DFT results

EuGaBi4 [Pnma, #62]
functional: PBE+U
largest single-site spin moment (m_max): 6.760 μ_B

NbZr2S6 [P-3m1, #164], pressure: 3 GPa
functional: vdW-DF-cx
electronic density of states near the Fermi level (within about 0.2 eV): 0.312 states/eV per atom

CuGaSeTe [I212121, #24]
functional: PBE
calculated E_gap: 0.17 eV
measured: CuGaSeTe (I-42d): band gap = 1.5 eV (film, optical transmittance and reflectance)

GeSiO4 [I-4m2], on the lattice of ZrSiO4
functional: PBEsol
calculated E_gap: 1.36 eV

huntite-type LaFe3B4O12, (0001)-plane biaxial strain: -0.75%
functional: r2SCAN
remark: not the ground state
unit-cell parameter a: 9.576 angstrom
c: 7.702 angstrom
density ρ: 4.412 g/cm³
average nearest-neighbor distance ⟨dNN⟩: 1.513 angstrom
shortest B–neighbor distance in the first coordination shell: 1.367 angstrom
longest B bond length in the first coordination shell: 1.381 angstrom
measured: unstrained LaFe3B4O12 (R32): a = 9.592, c = 7.597 Å (diffraction)

FePtPdNi [Pmmm, #47]
functional: EAM (force field)
lowest zone-center optical phonon frequency (negative if imaginary): 117.5 cm-1

SnSi5 [Imm2, #44]
functional: vdW-DF-cx
lowest zone-center optical phonon frequency (negative if imaginary): 85.46 cm-1

AuInSn3 [Cc, #9], -1.5% uniaxial strain parallel to [001]
functional: r2SCAN
longest Sn bond length in the first coordination shell: 3.070 angstrom
avg. transverse strain εT: 0.619 %

AlTaO4 [I41md]
functional: HSE06@PBE
calculated E_gap: 4.62 eV

MgZn4S5 [R3m, #160]
functional: PET-OMAD-S (machine-learned potential)
C44: 22.52 GPa
Poisson's ratio (Voigt–Reuss–Hill average): 0.322
longitudinal sound speed in the polycrystalline material: 5.393 km s⁻¹
isotropic aggregate VS: 2.762 km s⁻¹
Debye temperature (elastic): 340.1 K

La2NiAlO6 [P4/mmm, #123]
functional: MACE-MPA-0 (machine-learned potential)
bulk modulus B: 183 GPa

ScHfRu2 [P4/mmm, #123]
functional: PBE
V/N: 16.8 Å3/atom

Al4TeSe2S [P3m1, #156]
functional: LDA
ΔEf: -0.65 eV per atom

sodium tetrathioarsenate [P-421c, #114], (100)-plane biaxial strain: -1.2%
functional: PBE
c: 7.123 angstrom
density ρ: 2.531 g/cm³
average nearest-neighbor distance ⟨dNN⟩: 2.459 angstrom
shortest As–neighbor distance in the first coordination shell: 2.202 angstrom
longest As bond length in the first coordination shell: 2.203 angstrom
(100) out-of-plane strain: 0.738 %
measured: unstrained Na3AsS4 (P-421c): a = 7.041, c = 7.142 Å (298 K, powder XRD)

cubic perovskite caesium lead bromide
functional: AM05
directionally averaged hole effective mass (harmonic mean): 0.158 m0
measured: CsPbBr3 (Pnma): hole mass = 0.24 m_e (single crystal, angle-resolved photoelectron spectroscopy)

TaBiV2O10 [P4]
functional: PBEsol
remark: doubtful
directionally averaged hole effective mass (harmonic mean): 1.642 m0

delafossite copper tantalum nitride [R-3m, #166], (10-10) biaxial strain, ε∥ = +1.6%, ε⊥ = 0
functional: RPBE+U
directionally averaged hole effective mass (harmonic mean): 0.332 m0

TiTaAlC [P-6m2, #187]
functional: PBEsol
density ρ: 8.030 g/cm³
average nearest-neighbor distance ⟨dNN⟩: 2.301 angstrom
unit-cell parameter a: 3.045 angstrom
c: 27.59 angstrom

In2GaAlP4 [P-4m2, #115], fixed In2GaAlAs4 cell
functional: PBE
Debye temperature (elastic): 342.6 K

rutile MgF2 [P42/mnm], -2.4% biaxial strain in the (001) plane
functional: PBEsol
εs: 5.3
measured: unstrained MgF2 (P42/mnm): static permittivity = 5.1 (hundreds of MHz to tens of GHz)

Na3AlP2 [C2/c, #15], (001)-plane biaxial strain: -3%
functional: r2SCAN
average electron effective mass: 0.50 m0

Cu2SeBr2 [Pmmm, #47], pressure: 4 GPa
functional: LDA
remark: doubtful: it relaxed to a cell whose proportions differ from the given one's by over 8%
V/N: 20.9 Å3/atom

In2SeS [P-3m1, #164]
functional: PBE+D3
C13: 15.27 GPa
C33: 43.57 GPa
C44: 9.58 GPa
Poisson's ratio (Voigt–Reuss–Hill average): 0.286

AlInN2 [R-3m, #166], +1.5% uniaxial strain parallel to [0001]
functional: PBE
V/N: 11.0 Å3/atom

CuGaW2O8 [P2]
functional: PET-MAD-S 1.6+D3(BJ) (machine-learned potential)
G_Hill: 51.21 GPa
Young's modulus (Voigt–Reuss–Hill average): 139.1 GPa

FeCo2 [C2/m, #12], -0.75% uniaxial strain parallel to [001]
functional: MEAM (force field)
energy relative to the unstrained structure: 0.716 meV atom⁻¹
uniaxial stress σ (positive in tension): -2.696 GPa

AuScCl4 [C2/m, #12], pressure: 1.5 GPa
functional: PBE+D3(BJ)
V/N: 23.6 Å3/atom

gamma-MoC [P-6m2], +2.25% shear strain between [1-100] and [11-20]
functional: PBE
electronic density of states near the Fermi level (within about 0.2 eV): 0.213 states/eV per atom
average electron speed at the Fermi level: 5.561 10⁵ m/s
energy relative to the unstrained structure: 3.242 meV atom⁻¹
stress in shear: 4.431 GPa

SiGe5N8 [Pm, #6], (001)-plane biaxial strain: +1%
functional: HSE06@PBE
calculated lowest direct bandgap: 4.011 eV

anti-Ruddlesden-Popper Ca4Sb2O [I4/mmm, #139], (001) biaxial strain, ε∥ = -3%, ε⊥ = 0
functional: PBE+D4
calculated lowest direct bandgap: 1.055 eV

Cu2InAlO4 [C2/m, #12], (010)-plane biaxial strain: -1%
functional: PBEsol
average electron effective mass: 0.55 m0

zirconium monosilicide [Cmmm, #65]
functional: r2SCAN
density ρ: 5.418 g/cm³
average nearest-neighbor distance ⟨dNN⟩: 2.729 angstrom
unit-cell parameter a: 3.920 angstrom
b-axis length: 4.914 angstrom
c: 3.797 angstrom
average distance from the Zr site to its 12 nearest neighbors: 2.992 angstrom
measured: ZrSi (phase not stated): density = 5.5 g/cm³